formula, symmetry, system, theory, remark, result, experimental value
AlInO3, Cc, -, RPBE, doubtful: it includes the strain energy of another functional's geometry, formation energy -1.95 eV per atom, -
PtTiSe2Te2, Pm, -, PBE+D3(BJ), -, lattice constant a 5.945 Å; lattice constant b 3.733 Å; lattice constant c 6.147 Å, -
NiTe, -, "film, in (10-10) orientation,, with a thickness of about 10 Å", GGA-PBE, -, work function 4.55 eV, -
(10-11) Zn2CaAs2 surface, P-3m1, 9.7 Å slab, GGA-PBE, -, surface energy 0.69 J/m², -
(0 1 0) NiCoGeSi surface, Pmn21, 5.3 Å slab, r²SCAN, doubtful: it includes the strain energy of another functional's geometry, surface energy 2.25 J/m², -
B2AlN3, P3m1, -, GGA-PBE, -, calculated widest gap near the Fermi level 3.099 eV; calculated gap between filled and empty levels 3.099 eV, -
InAgTe2, R3m, -, GGA-PBE, -, volume 35.3 Å³ per atom, InAgTe2 (I-42d): volume 33.02 Å³/atom (diffraction)
TiSeS, P-3m1, "neutral Ti vacancy (next to 6 Se), 24-atom cell", PBE+D3(BJ), -, mean outward shift of the defect site's first shell of neighbours -0.049 Å; largest shift of a host atom 0.056 Å, -
CoTiGe, P-62m, -, PET-OMat-S (machine-learned potential), -, volume 13.8 Å³ per atom, -
RuCo2NiSi8, P2/m, -, PET-OMat-S (machine-learned potential), -, volume 13.6 Å³ per atom, -
ScInO3, R-3, "(0001) surface, 14.2 Å film", r2SCAN+rVV10, -, surface energy 1.57 J/m², -
Bi5SbSeTe8, Cm, -, PET-OMat-S+D3(BJ) (machine-learned potential), -, lowest optical phonon at the zone centre (negative if imaginary) 34.88 cm⁻¹, -